formula; symmetry; system; experimental value; theory; remark; result
Ba2VO4; P21/c; P substituting for O (site 3 of 4), 1 in 16; -; DFT-PBEsol; -; "density of electronic states g(E) within roughly 0.4 eV on either side of the Fermi level 0.377 states/eV per atom; spin polarization near EF 76.92 %; total magnetization of the cell 3 μ_B; largest local magnetic moment (spin contribution) 0.557 μ_B"
Mg2LaSnGe; I4mm; -; -; DFT (r2SCAN); -; "elastic stiffness c33 88.87 GPa; elastic stiffness c44 17.61 GPa; VRH Poisson's ratio 0.303; polycrystalline longitudinal elastic wave velocity vl 4.266 km/s; shear sound speed (polycrystalline) 2.268 km/s; Debye temperature from elastic constants 259.6 K"
AlScO3; P21/m; -; -; DFT-PBEsol; without LO-TO splitting; highest Γ-point phonon frequency 793 cm-1
(100) GaIn2PSb2 surface; I-4m2; film 4.4 angstroms in thickness; -; r2SCAN+SOC; doubtful: it includes the strain energy of another functional's geometry; specific surface energy 0.43 J m⁻²
CuAg7; I4/mmm; -; -; HSE12; -; density of electronic states g(E) within roughly 0.4 eV on either side of the Fermi level 0.228 states/eV per atom
AgSb2Te4; R-3m; 2D sheet, 2-layer stack; -; r2SCAN+D3(BJ); -; density of electronic states g(E) within roughly 0.2 eV on either side of the Fermi level 0.426 states/eV per atom
IrCuS2; R-3m; -; -; DFT (r2SCAN); -; formation energy from the elements -0.40 eV per atom
BiIrSrBaO6; P1; -; -; rev-vdW-DF2; -; "density of electronic states g(E) within roughly 0.4 eV on either side of the Fermi level 0.485 states/eV per atom; spin polarization near EF -30.74 %; largest local magnetic moment (spin contribution) 0.902 μ_B"
HfNbSn; I4/mmm; -; -; PET-OMat-S (machine-learned potential); -; lowest zone-center optical phonon frequency (negative if imaginary) 60.69 cm-1
Au2HgSiSTe3; Cm; -; -; PBEsol+D3; doubtful: it includes the strain energy of another functional's geometry; formation energy from the elements -0.06 eV per atom
(010) HgSn5Se6 surface; C2/m; film 12.5 angstroms in thickness; -; DFT (LDA); -; ionization energy 4.60 eV
RbAlO2; I-42d; -; RbAlO2 (Fd-3m): volume = 15.47 Å³/atom (diffraction); DFT-PBEsol; -; volume per atom 15.3 Å3/atom
Sc6Zn5Si; Cmmm; -; -; DFT-PBEsol; -; formation energy from the elements -0.46 eV per atom
(110) ScSeS surface; C2/m; film 14.5 angstroms in thickness; -; hybrid DFT (HSE06); -; electron affinity (EA) 3.19 eV
(010) Zn2Hg3SeTe4 surface; Imm2; film 4.4 angstroms in thickness; -; HISS; -; calculated smallest direct gap 2.309 eV
TaNaN2; I-42d; silicon substituting for nitrogen, 1 of 16 replaced; -; DFT-PBEsol; -; "total magnetization of the cell 1 μ_B; largest local magnetic moment (spin contribution) 0.293 μ_B"
MnFr2Cl4; I4/mmm; neutral manganese vacancy, supercell size: 28 atoms, reference: pure elements; -; DFT-PBEsol; -; E_f 1.76 eV
(110) In3CuAu2Y2Ca surface; Amm2; film 3.6 angstroms in thickness; -; PET-OMat-S (machine-learned potential); -; specific surface energy 0.94 J m⁻²
Mo3NbTa4; Pmmm; neutral antisite tantalum on the niobium sublattice, 32-atom simulation cell; -; DFT (r2SCAN); -; "mean outward displacement of first-shell atoms from the defect site 0.007 Å; largest atomic shift in the host crystal 0.025 Å"
Na3GaI4; I4/mmm; Si substituting for Ga, 1 in 4; -; DFT-PBEsol; doubtful; "total magnetization of the cell 0.333 μ_B; largest local magnetic moment (spin contribution) 0.155 μ_B"
(110) Al2Ag5 surface; I4/mmm; film 8.7 angstroms in thickness; -; HSEsol; -; density of electronic states g(E) within roughly 0.2 eV on either side of the Fermi level 0.235 states/eV per atom
GaRh3Y2Ge4; P-4m2; neutral antisite gallium on the rhodium sublattice (5-fold site), supercell size: 30 atoms, reference: pure elements; -; DFT-PBEsol; -; E_f 0.85 eV
In7P6As; Imm2; -; -; AM05; -; "calculated largest eigenvalue gap in the neighborhood of the Fermi level 0.382 eV; calculated energy of the lowest unoccupied state relative to the highest occupied state 0.382 eV"
Ba3LaTi4O12; P4/mmm; neutral Ba vacancy (site 1 of 3), 40-atom cell, from the pure elements; -; DFT-PBEsol; -; E_f 3.96 eV
Pt2YLa; Amm2; zirconium substituting for lanthanum, 1 of 6 replaced; -; DFT-PBEsol; -; substitution energy 0.30 eV
ordered In0.6Al0.4Sb; R3m; -; -; hybrid DFT (HSE06); -; calculated band gap 0.91 eV
NbB3; C2/c; tungsten substituting for niobium, x_W = 25%; -; vdW-DF2; -; density of electronic states g(E) within roughly 0.4 eV on either side of the Fermi level 0.263 states/eV per atom
Nb3Te4; P63/m; -; a = 10.671, c = 3.647 Å; DFT (r2SCAN); -; "unit cell dimension a 10.80 Å; c lattice constant 3.666 Å"
In4AlP3Sb2; I-4m2; Ge substituting for Sb, 1 in 6; -; DFT-PBEsol; doubtful: it relaxed to a cell whose proportions differ from the given one's by over 8%; calculated energy of the lowest unoccupied state relative to the highest occupied state 0.000 eV
La5PSe4; I4/mmm; neutral La vacancy (next to 1 P and 5 Se), 30-atom cell, from the pure elements; -; PET-OMat-S (machine-learned potential); -; E_f 2.48 eV
(001) Pd2Ta surface; I4/mmm; film 8.4 angstroms in thickness; -; DFT-PBEsol; -; vacuum work function 5.13 eV
InGa3AsSb3; Cm; neutral Ga vacancy (next to 3 As, 1 Ga, 1 In and 1 Sb), 32-atom cell; -; DFT (r2SCAN); -; density of electronic states g(E) within roughly 0.4 eV on either side of the Fermi level 0.359 states/eV per atom